DFT results

| compound | symmetry | case | method | remark | calculated energy band gap [eV] | experiment |
|---|---|---|---|---|---|---|
| Ba2Zn4Al2SiGe | Amm2 | - | hybrid DFT (HSE06) | - | 0.00 | - |
| VTa2NbC4 | Pmmm | - | DFT-LDA | - | 0.00 | - |
| TiNiSi | P4/nmm | - | SCAN | - | 0.00 | - |
| InSeI | C2/m | - | HSE06+D3(BJ) | - | 2.03 | - |
| Na2PbSnCl6 | R3 | under uniaxial strain of -2% in the [0001] direction | DFT (PBEsol) | - | 3.12 | - |
| Sr2SnO4 | Cmce | at 2.5 GPa | r²SCANh+SOC | - | 4.78 | Sr2SnO4 (Cmce) at ambient pressure: optical gap 4.6 eV (roughly, at an unstated temperature, by optical absorption) |
| SbH | Aem2 | - | DFT-LDA | - | 0.00 | - |
| InAl4P3As2 | R3m | at 4.5 gigapascals | MGGAC | - | 1.79 | - |
| Cu2SnTe3 | Imm2 | - | hybrid DFT (HSE06) | doubtful | 0.28 | - |
| VMoC | P31m | - | hybrid DFT (HSE06) | - | 0.00 | VMoC (hexagonal): band gap 0 eV (a metal, no gap) |
| BaSrSn2Se4 | P2/m | - | GW (G₀W₀@HSE06) | - | 1.83 | - |
| sphalerite-type CdSe | - | - | DFT (PBEsol) | - | 0.48 | band gap 1.7 eV (zincblende, 300 K) |
| 3C-SiC | F-43m | +0.5% biaxial strain in the (110) plane | HSEsol | - | 2.13 | unstrained SiC (3C, F-43m): band gap 2.36 eV (approximate) |
| Nb2CSb | P6_3/mmc | using the Hf2CSb cell parameters | OFR2 | - | 0.00 | - |
| Zr3PdZn2 | P4/mmm | - | AM05 | - | 0.00 | - |
| AuGeAs | P3m1 | - | DFT (r2SCAN) | - | 0.00 | - |